First-principles data

r2SCAN run on cesium chromium trichloride [C2/c, #15] finished: volume = 29 Å³/atom; vs experiment: CsCrCl3 (P63mc): volume = 28.38 Å³/atom (diffraction)
HSE06 run on Bi(HSeO₃)(SeO₃) [Cmc2₁, #36] finished: calculated band gap = 5.1 eV
r2SCAN run on BaV₂F₆ [P6₃/mcm, #193] finished: energy of formation = -3.4 eV/atom
r²SCAN+U run on NaCa3MnO5 [C2/m] finished: net moment = 0.0 μB/atom
r2SCAN run on ZrTi₃Be₂B₂ [Pmm2, #25] finished: calculated band gap = 0.0 eV
r2SCAN run on LiScTl [P6̄m2, #187] finished: bulk modulus = 54 GPa
r²SCAN+rVV10 run on Si3O5(OH)2 [C2] (remark: without LO-TO splitting) finished: top optical phonon = 3347 cm-1
r2SCAN run on KPrO2 [R-3m] finished: volume = 18 Å³/atom; vs experiment: volume = 17.83 Å³/atom (diffraction)